DFT results

| formula | space group | case | theory | remark | result | expt. |
|---|---|---|---|---|---|---|
| GaBN2 | P3m1 | - | LDA | - | ε$_∞$ (isotropic average) 5.408; mean long-wavelength refractive index 2.325; refractive index difference n$_e$ − n$_o$ 0.091 | - |
| WMoS$_2$Se$_2$ | P$\bar{6}$m2, no. 187 | - | r2SCAN+D3(BJ)-ATM | doubtful | ε$_∞$ (isotropic average) 11.71 | - |
| GaBPSb | R3m, no. 160 | - | PBE | doubtful | ε$_∞$ (isotropic average) 12.06; mean long-wavelength refractive index 3.473 | - |
| Mg2ZrSnO6 | P4/mmm | - | LDA | doubtful | ε$_∞$ (isotropic average) 4.595 | - |
| GaAl$_2$P$_3$ | P3m1, no. 156 | - | PBEsol | - | ε$_∞$ (isotropic average) 8.995 | - |
| YGaN$_2$ | P3m1, no. 156 | - | PBEsol | doubtful | ε$_∞$ (isotropic average) 7.347 | - |
| HfSe$_2$ | P2$_1$/c, no. 14 | (100) biaxial strain, ε = -1% | PBE | doubtful | ε$_∞$ (isotropic average) 13.58; mean long-wavelength refractive index 3.685 | unstrained HfSe2 (CdI2 type, P-3m1): electronic permittivity 8.05 (in the basal plane, 298 K, infrared reflectance); unstrained HfSe2 (P-3m1): refractive index 2.84 |
| CdZnSeS | Pmm2, no. 25 | (001)-plane biaxial strain: -3%, cell clamped out of plane | PBE | doubtful | ε$_∞$ (isotropic average) 6.804 | - |
| Zn$_5$S$_2$Se$_2$Te | I$\bar{4}$m2, no. 119 | [001] axis strained by +3%, remaining dimensions unchanged | PBEsol | doubtful | ε$_∞$ (isotropic average) 7.564; mean long-wavelength refractive index 2.750 | - |
| Cd$_2$SSe | P3m1, no. 156 | (0001)-plane biaxial strain: -3.6%, cell clamped out of plane | PBE | doubtful | ε$_∞$ (isotropic average) 6.901; mean long-wavelength refractive index 2.627 | Cd2SSe (alloy, P63mc): refractive index 2.35 (film, transmission) |
| MgSiN$_2$ | R$\bar{3}$m, no. 166 | - | r2SCAN | - | ε$_∞$ (isotropic average) 4.814 | - |
| ZnTe | F-43m | -1.6% uniaxial strain along [001] | PBE | doubtful | ε$_∞$ (isotropic average) 9.109 | unstrained ZnTe (sphalerite, F-43m): electronic permittivity 7.28 |
| ScInN2 | P-3m1 | +1.2% uniaxial strain along [0001] | PBE | doubtful | ε$_∞$ (isotropic average) 10.40; mean long-wavelength refractive index 3.225 | - |
| ZrGeO4 | Cmmm | +3% uniaxial strain along [100] | PBEsol | doubtful | ε$_∞$ (isotropic average) 4.992; mean long-wavelength refractive index 2.234 | - |
| wurtzite BN | - | -2% [11$\bar{2}$0] uniaxial strain | PBE+D3(BJ) | - | ε$_∞$ (isotropic average) 4.595 | unstrained BN (cubic): electronic permittivity 4.5 (polycrystal, 298 K, hot-pressed compact of crystallites, infrared reflectivity oscillator analysis) |
| pyrite-type MgTe$_2$ | - | (111) biaxial strain, ε = +3% | PBEsol | doubtful | ε$_∞$ (isotropic average) 10.86; mean long-wavelength refractive index 3.296 | - |
| rorisite (CaFCl) | - | P = 10 GPa | LDA | - | ε$_∞$ (isotropic average) 3.356; mean long-wavelength refractive index 1.832; refractive index difference n$_e$ − n$_o$ -0.035 | CaFCl (rorisite, P4/nmm) at ambient pressure: refractive index 1.668 (at 589 nm, in the basal plane) |
| CaPbTe2 | P4/mmm | +2.4% biaxial strain in the (001) plane, other dimensions held | PBE | doubtful | ε$_∞$ (isotropic average) 14.83 | - |
| zinc-blende CdS | - | - | PBEsol | doubtful | ε$_∞$ (isotropic average) 6.428; mean long-wavelength refractive index 2.535 | electronic permittivity 5.27 (zincblende), refractive index 2.5 (hawleyite, at 589 nm) |
| CdZn$_4$SSe$_4$ | Imm2, no. 44 | - | PBEsol | doubtful | ε$_∞$ (isotropic average) 7.258; mean long-wavelength refractive index 2.694 | - |
| tetragonal perovskite PbTiO$_3$ | - | (001) biaxial strain, ε = +3% | LDA | - | ε$_∞$ (isotropic average) 7.554; mean long-wavelength refractive index 2.748 | unstrained PbTiO3 (P4mm): electronic permittivity 7 (300 K), refractive index 2.668 (ceramic, at 633 nm, 300 K, ellipsometry) |
| Mg$_4$S$_3$Te | P3m1, no. 156 | - | PBEsol | doubtful | ε$_∞$ (isotropic average) 4.639; mean long-wavelength refractive index 2.154 | - |
| vacancy-ordered double perovskite K2PtBr6 | Fm-3m | - | LDA | doubtful | ε$_∞$ (isotropic average) 5.007; mean long-wavelength refractive index 2.238 | - |
| Li$_2$CdZnP$_2$ | R3m, no. 160 | (0001) biaxial strain, ε = +2% | PBEsol | doubtful | ε$_∞$ (isotropic average) 10.91; mean long-wavelength refractive index 3.303 | - |
| TaSbO$_5$ | Amm2, no. 38 | - | PBE | - | ε$_∞$ (isotropic average) 4.769; mean long-wavelength refractive index 2.184 | - |
| Ta$_2$S$_5$ | Pmmn, no. 59 | - | PBEsol | doubtful | ε$_∞$ (isotropic average) 8.347; mean long-wavelength refractive index 2.889 | - |
| MgCdZn$_2$O$_4$ | Pmm2, no. 25 | - | LDA | doubtful | ε$_∞$ (isotropic average) 5.196; mean long-wavelength refractive index 2.280 | - |
| Janus SnSSe | - | - | PBE+D3(BJ) | doubtful | ε$_∞$ (isotropic average) 10.21; mean long-wavelength refractive index 3.195 | - |
| InGa3Se2S2 | P3m1 | at 3 GPa | PBE+D3(BJ) | doubtful | ε$_∞$ (isotropic average) 7.966; mean long-wavelength refractive index 2.822 | - |
| O1-NiO2 | P-3m1 | +0.75% biaxial strain in the (0001) plane | PBE+D3(BJ) | doubtful | ε$_∞$ (isotropic average) 13.48 | - |
| AlBNP | P$\bar{6}$m2, no. 187 | +4.5% [1$\bar{1}$00]/[11$\bar{2}$0] shear strain | PBE+D2 | doubtful | ε$_∞$ (isotropic average) 11.26 | - |
| MgO | - | +3% [111] uniaxial strain | LDA | - | ε$_∞$ (isotropic average) 3.243; mean long-wavelength refractive index 1.801; refractive index difference n$_e$ − n$_o$ 0.017 | unstrained MgO (Fm-3m): electronic permittivity 3.01 (295 K, from oscillator fit to reflectance, infrared reflectance), refractive index 1.74 (mean index) |